First-principles data

Task: estimate the r²SCAN+rVV10 result for CaSiS3 (Cmce, no. 64).
Answer: calculated smallest valence-to-conduction band separation at the same k-point 3.28 eV

Task: estimate the HSE06 result for InAlS2 (I-42d, no. 122).
Answer: calculated smallest valence-to-conduction band separation at the same k-point 2.55 eV, calculated density 3.41 g/cm3 and energy relative to competing phases 118 meV/atom

Task: estimate the HSE06 result for beryllium oxide (Pnnm, no. 58).
Answer: calculated smallest valence-to-conduction band separation at the same k-point 9.41 eV
Experiment gives BeO (P63mc) a band gap of 10.6 eV.

Q: What does PBEsol give for RbNa(BF4)F (P3m1)?
A: The calculated smallest valence-to-conduction band separation at the same k-point is 5.79 eV.

Q: What does HSE06 give for YInS3 (R3m, no. 160)?
A: The calculated smallest valence-to-conduction band separation at the same k-point is 2.02 eV.

Q: What does HSE06 give for potassium sulfate (Pnma, no. 62)?
A: The calculated smallest valence-to-conduction band separation at the same k-point is 7.37 eV.

Task: estimate the HSE06 result for CdP2 (Pna21).
Answer: calculated smallest valence-to-conduction band separation at the same k-point 2.42 eV, calculated density 4.11 g/cm3 and energy relative to competing phases -58 meV/atom
Experimentally, CdP2 (Pna21) has a density of 4.19 g/cm³ (α, single crystal, directly measured density). Experimentally, CdP2 (P43212) has a band gap of 2.02 eV (single crystal, 293 K).

Task: estimate the HSE06 result for NaLiUO4 (Pmc21).
Answer: calculated smallest valence-to-conduction band separation at the same k-point 3.97 eV

Q: What does HSE06 give for rhombohedral SbI3 (R-3)?
A: The calculated smallest valence-to-conduction band separation at the same k-point is 2.64 eV.
As measured, it has a band gap of 2.3 eV.

Task: estimate the HSE06 result for alpha-NaFeO2-type SrHfN2 (R-3m, no. 166).
Answer: calculated smallest valence-to-conduction band separation at the same k-point 1.84 eV, calculated density 8.58 g/cm3 and energy relative to competing phases 11 meV/atom

Q: What does HSE06 give for Tl2IBr (Fm-3m, no. 225)?
A: The calculated smallest valence-to-conduction band separation at the same k-point is 2.39 eV.

Task: estimate the HSE06 result for calcium cyanamide (R-3m, no. 166).
Answer: calculated smallest valence-to-conduction band separation at the same k-point 5.59 eV, calculated density 2.28 g/cm3 and energy relative to competing phases -430 meV/atom
Measurements on it find a density of 2.29 g/cm³ (hexagonal, 298 K).

Q: What does HSE06 give for wolframite-type indium tantalate?
A: The calculated smallest valence-to-conduction band separation at the same k-point is 5.55 eV.

Q: What does HSE06 give for K2TeCl6 (P21/c)?
A: The calculated smallest valence-to-conduction band separation at the same k-point is 3.63 eV.

Task: estimate the HSE06 result for NaVWO6 (P1).
Answer: calculated smallest valence-to-conduction band separation at the same k-point 3.12 eV

Q: What does HSE06 give for Ca2BCF3 (Pcca, no. 54)?
A: The calculated smallest valence-to-conduction band separation at the same k-point is 1.75 eV.